DFT results

1. stannite-type copper zinc germanium selenide, under biaxial strain of +2% in the (001) plane: DFT-LDA cell volume per atom 21.0 Å³/atom [expt.: unstrained Cu2ZnGeSe4 (I-42m): volume = 21.73 Å³/atom (diffraction)]
2. In4PAs2Sb in #115: DFT-LDA cell volume per atom 28.4 Å³/atom
3. SnAu2Cd in #6: GGA-PBEsol cell volume per atom 20.3 Å³/atom
4. Al5P2As3 in I-4m2, -2% biaxial strain in the (110) plane: DFT-LDA cell volume per atom 20.9 Å³/atom